trigonal MgZnO$_{2}$ (P3m1, #156), ε$_{biax}$ = +1% in the (10$\bar{1}$0) plane by DFT-PBE -> static permittivity 8
AgI (F-43m), started as I-4m2 by PBE+D3(BJ) -> static permittivity 7 [experimental value: static permittivity = 10 (sphalerite)]
trigonal Li$_{2}$Ca$_{2}$Mg$_{2}$O$_{5}$ (P$\bar{3}$m1, #164) by DFT-PBE -> static permittivity 13
ScHf2TaO8 (I-4) by DFT-PBEsol -> static permittivity 65
Na2FBr (R-3m), on the lattice of Na2FCl by DFT-PBEsol -> static permittivity 6
rhombohedral BiAlS$_{3}$ (R3c, #161), under an applied pressure of 0.5 GPa by DFT-PBEsol -> static permittivity 30
cubic Hf$_{3}$SnO$_{8}$ (P$\bar{4}$3m, #215) by BLYP -> static permittivity 38 [experimental value: Hf3SnO8 (alloy, Pbcn): static permittivity = 13 (dielectric measurement)]
trigonal ScInAl$_{2}$N$_{4}$ (P3m1, #156), ε$_{biax}$ = -1% in the (10$\bar{1}$0) plane by DFT-PBEsol -> static permittivity 11
tetragonal Ba$_{2}$HfO$_{4}$ (I4/mmm, #139) by DFT-PBE (remark: doubtful) -> static permittivity 30
normal spinel magnesium orthotitanate (Fd$\bar{3}$m, #227) by DFT-PBEsol -> static permittivity 10 [experimental value: static permittivity = 14.51 (spinel, ceramic, at microwave frequency)]
trigonal WMoS$_{3}$Se (P3m1, #156), under an applied pressure of 1 GPa by PBE+D3(BJ) -> static permittivity 13
trigonal ScBN$_{2}$ (P3m1, #156) by DFT-PBEsol -> static permittivity 36